Calculated properties

rock-salt zinc oxide was studied in r2SCAN, where its volume equals 9.7 A^3/atom. Measurements on ZnO (P63mc) find a volume of 11.90 Å³/atom (293 K, diffraction). Within r2SCAN, Fe15Lu8Mo3V2Zr2 (R-3m, rhombohedral) is found to have a crystallographic density Dx of 9.55 g/cm^3, a crystal binding energy relative to isolated atoms of 4.79 eV atom⁻¹ and a DOS(EF) of 0.503 per eV per atom. Within r2SCAN, Cu5Li4O10 (C2/m, monoclinic) is found to have a calculated minimum direct band gap of 0.36 eV. FSb2W (P-3, trigonal) was studied in r²SCAN+rVV10, where its crystallographic density Dx equals 8.36 g/cm^3, its decomposition energy ΔEd (compound minus competing phases) equals 107 meV per atom, its crystal binding energy relative to isolated atoms equals 4.46 eV atom⁻¹ and its DOS(EF) equals 0.38 per eV per atom. Within r²SCAN+U+rVV10, BiGaO3 (Pca21) is found to have a crystallographic density Dx of 7.96 g/cm^3. Within r2SCAN, B2O3 (boron oxide) (Fdd2, orthorhombic) is found to have a crystallographic density Dx of 1.57 g/cm^3, a decomposition energy ΔEd (compound minus competing phases) of 27 meV per atom and a crystal binding energy relative to isolated atoms of 6.70 eV atom⁻¹. When B2O3 (amorphous) is measured, the density is 1.84 g/cm³ (commercial glass, from specific gravity). When B2O3 (phase not stated) is measured, the cohesive energy is 6.467 eV per atom (heats of formation). Within r2SCAN, BaTiSe3 (Cmc21) is found to have a crystallographic density Dx of 5.31 g/cm^3, a crystal binding energy relative to isolated atoms of 4.62 eV atom⁻¹ and a DOS(EF) of 0.044 per eV per atom. Within r²SCAN+rVV10, AuIn2Bi (P-3m1) is found to have a ΔEf of -0.15 eV atom⁻¹. IrO4Sr (P21/c, monoclinic) was studied in HSE06, where its calculated band gap equals 2.01 eV. Within r2SCAN, BaV2Sb2 (Pm) is found to have a crystallographic density Dx of 5.93 g/cm^3, a decomposition energy ΔEd (compound minus competing phases) of 71 meV per atom, a crystal binding energy relative to isolated atoms of 3.89 eV atom⁻¹ and a DOS(EF) of 0.47 per eV per atom. Cd2Li6O8 (R3m, rhombohedral) was studied in r²SCAN+rVV10, where its crystallographic density Dx equals 4.21 g/cm^3, its decomposition energy ΔEd (compound minus competing phases) equals 77 meV per atom, its crystal binding energy relative to isolated atoms equals 3.62 eV atom⁻¹ and its DOS(EF) equals 0.09 per eV per atom. Within r2SCAN, Os2Si3 (P-4c2) is found to have a crystallographic density Dx of 11.01 g/cm^3 and a crystal binding energy relative to isolated atoms of 6.46 eV atom⁻¹. In the lab, Os2Si3 (orthorhombic Ru2Ge3 type, Pbcn) shows a density of 11.15 g/cm³ (X-ray density).